Benchmark for TbN (Fm-3m)

Density. In the lab it is 9.55 g/cm³ (cubic, 298 K). Calculations give 9.712 g/cm³ with GGA-PBE and 9.59 g/cm³ with r²SCAN.

Formation energy. Experiment gives -350 kJ/mol, or -1.8 eV/atom (formation enthalpy, powder, 298 K, oxide melt solution calorimetry) and -332 kJ/mol, or -1.72 eV/atom (formation enthalpy, rock salt). Calculations give -1.785 eV/atom with GGA-PBEsol, -1.748 eV/atom with HSE, -1.982 eV/atom with LDA, -1.625 eV/atom with BEEF-vdW, -1.783 eV/atom with LAK, -1.886 eV/atom with vdW-DF3-opt2, -1.878 eV/atom with optB86b-vdW, -1.942 eV/atom with r²SCAN, -1.466 eV/atom with RPBE, -1.489 eV/atom with revPBE, -1.947 eV/atom with r²SCAN0, -1.63 eV/atom with GGA-PBE, -1.905 eV/atom with optB88-vdW and -1.925 eV/atom with SCAN.

Net moment. In the lab it is 3.15 μB (saturation moment per atom, 0 K) and 4.25 μB (saturation moment per atom, low-temperature saturation moment). Calculations give 3.037 μB/atom with revTPSS, 3.027 μB/atom with r²SCAN, 3.035 μB/atom with WC, 3.027 μB/atom with GGA-PBE and 3.036 μB/atom with GGA-PBEsol.

Lattice constant a. In the lab it is 4.933 Å (NaCl type). Calculations give 4.908 Å with GGA-PBE, 4.926 Å with r²SCAN, 4.85 Å with LDA, 4.89 Å with GGA-PBEsol, 4.921 Å with HSE, 4.92 Å with revTPSS, 4.896 Å with MS2, 4.923 Å with PBE0, 4.9 Å with vdW-DF-cx, 4.911 Å with vdW-DF3-opt2, 4.915 Å with r²SCAN0, 4.914 Å with r²SCAN+D4, 4.917 Å with rev-vdW-DF2 and 4.904 Å with revPBE+D3.

Volume. Experiment gives 15.01 Å³/atom (diffraction). Calculations give 14.94 Å³/atom with r²SCAN, 14.81 Å³/atom with r²SCAN+rVV10, 14.9 Å³/atom with r²SCANh, 14.79 Å³/atom with PBE+D3, 14.8 Å³/atom with vdW-DF3-opt2, 14.26 Å³/atom with LDA, 14.91 Å³/atom with PBE0, 14.85 Å³/atom with optB86b-vdW, 14.62 Å³/atom with GGA-PBEsol, 15.32 Å³/atom with LAK, 14.67 Å³/atom with MS2, 14.9 Å³/atom with HSE, 14.78 Å³/atom with GGA-PBE and 14.74 Å³/atom with revPBE+D3.

Bulk modulus. Experiment gives 176 GPa (high-pressure X-ray powder diffraction to 43 GPa). Calculations give 159 GPa with rVV10, 185 GPa with LDA, 174 GPa with r²SCAN+D4, 162 GPa with B3LYP, 171 GPa with HSE, 171 GPa with PBE0, 167 GPa with optB88-vdW, 173 GPa with GGA-PBEsol, 166 GPa with revPBE+D3, 178 GPa with SCAN, 171 GPa with r²SCAN, 147 GPa with vdW-DF2, 149 GPa with BLYP and 143.3 GPa with GGA-PBE.